First-principles data

## InPb2SbO6 [P4/mmm, #123]
DFT-PBEsol results
hole mass (harmonic mean over directions): 0.638 m_e

## Ta2O5 [Pmm2, #25], +1.6% uniaxial strain parallel to [010]
PBE0@PBE results
calculated band gap: 4.40 eV
measured: unstrained Ta2O5 (phase not stated): band gap = 4.0 eV

## delafossite CoPtO2, +1.5% isotropic strain within the (11-20) plane
DFT-PBEsol results
calculated band gap: 0.00 eV
measured: unstrained CoPtO2 (delafossite 3R, R-3m): band gap = 0 eV (metallic, no gap)

## Sn5Ge7 [P3]
PET-OMat-S (machine-learned potential) results
remark: without LO-TO splitting
highest zone-center phonon frequency: 243 cm⁻¹

## InYSc2O6 [Cm, #8]
DFT (LDA) results
formation energy: -3.42 eV per atom

## CuAl [P4/mmm, #123]
DFT-PBE results
bulk modulus: 109 GPa

## ScLiCs2Cl6 [R-3m, #166]
DFT-r2SCAN results
hole mass (harmonic mean over directions): 1.762 m_e

## tetragonal TiPbO3, +1.6% isotropic strain within the (001) plane
DFT-HSE06 results
calculated band gap: 2.85 eV